Computed values

Calculations on Al3P2As (space group P3m1) with HSE06@PBE yield a calculated direct band gap of 3.258 eV.

With HSE03, we obtain for wurtzite BeTe a calculated direct band gap of 3.282 eV. Measurements on BeTe (zinc blende, F-43m) find a smallest direct gap of 4.1 eV (300 K, optical reflection).

Calculations on ordered Ge0.5Si0.5S2 (space group I-4, #82) (-1.5% uniaxial strain along [001]) with DFT-PBE yield a calculated direct band gap of 2.503 eV.

With HSE06@PBE, we obtain for Al7N2P3As2 (space group Cm) (at 1.5 GPa) a calculated direct band gap of 1.657 eV.

With mBJ, we obtain for hexagonal delafossite CuScO2 a calculated direct band gap of 2.471 eV. Experiment gives CuScO2 (3-layer polytype, R-3m) an optical gap of 3.88 eV (powder, UV-vis absorption spectra).

With HSEsol, we obtain for LiAgO (space group I4/mmm) (started as I4/mmm) a calculated direct band gap of 2.902 eV.

Calculations on hexagonal Na3Sb (space group P63/mmc, #194) (+2.4% biaxial strain in the (11-20) plane) with GW (G₀W₀@PBEsol) yield a calculated direct band gap of 0.749 eV. Experiment gives unstrained Na3Sb (α, P63/mmc) a band gap of 1.1 eV.

Calculations on YScAl4N6 (space group Cm, #8) with PBEsol0 yield a calculated direct band gap of 4.588 eV.

With HSE06@PBE, we obtain for Sr2SnS4 (space group Ama2, #40) (+2.4% biaxial strain in the (010) plane, other dimensions held) a calculated direct band gap of 3.414 eV.

With DFT-PBEsol, we obtain for InGaAl2O6 (space group R3, #146) a calculated direct band gap of 3.351 eV.

Calculations on HgCdSeTe (space group P3m1) (on the lattice of HgZnSeTe) with PBE0 yield a calculated direct band gap of 1.271 eV.

Calculations on 19H-SiC (+2% biaxial strain in the (10-10) plane) with DFT-r2SCAN yield a calculated direct band gap of 3.461 eV. As measured, unstrained SiC (cubic, F-43m) has a smallest direct gap of 6.0 eV (300 K).

With SCAN, we obtain for ordered CdS0.375Te0.625 (space group P3m1, #156) (+2% uniaxial strain along [0001]) a calculated direct band gap of 0.258 eV.

With PBE0@PBE, we obtain for Cd3SeTe2 (space group I-4m2, #119) (-0.8% biaxial strain in the (001) plane) (remark: doubtful: the k-mesh, or the interpolation on it, may be too coarse) a calculated direct band gap of 1.987 eV.

Calculations on HgZn5Se6 (space group Pm) (-1% biaxial strain in the (001) plane) with HSE06@PBE yield a calculated direct band gap of 1.603 eV.

With PBE0, we obtain for Mg4AsCl5 (space group P-62m) a calculated direct band gap of 4.286 eV.